r2SCAN+U run on monoclinic Ag5F12Ni2 [C2/m, No. 12] finished: mean atomic volume = 14 Å3/atom
DFT-r2SCAN run on CaPd2GaGe [P4/nmm] finished: mean atomic volume = 19 Å3/atom
r2SCAN+rVV10 run on monoclinic BeF2H6N2 [P21/c, No. 14] finished: mean atomic volume = 7 Å3/atom
DFT-r2SCAN run on CeNiRuGe2 [P4/nmm] finished: mean atomic volume = 17 Å3/atom
DFT-r2SCAN run on ScZr2In [I4/mmm] finished: mean atomic volume = 23 Å3/atom
DFT-r2SCAN run on trigonal Cd2Cs3F9Na [P-3m1, No. 164] finished: mean atomic volume = 18 Å3/atom
DFT-r2SCAN run on monoclinic CCo17Y2 [C2/m, No. 12] finished: mean atomic volume = 12 Å3/atom
r2SCAN+rVV10 run on trigonal Bi2Fr3Na2Rb [P3m1, No. 156] finished: mean atomic volume = 48 Å3/atom
DFT-r2SCAN run on tetragonal Cs2H4Pt [P42/mnm, No. 136] finished: mean atomic volume = 24 Å3/atom
DFT-r2SCAN run on ScRhPdCu [Pmmm] finished: mean atomic volume = 15 Å3/atom
r2SCAN+rVV10 run on monoclinic C4H3NO4S4 [P21/c, No. 14] finished: mean atomic volume = 13 Å3/atom; vs expt.: volume 13.06 Å³/atom (180 K, diffraction)
DFT-r2SCAN run on orthorhombic B4RhY [Pbam, No. 55] finished: mean atomic volume = 10 Å3/atom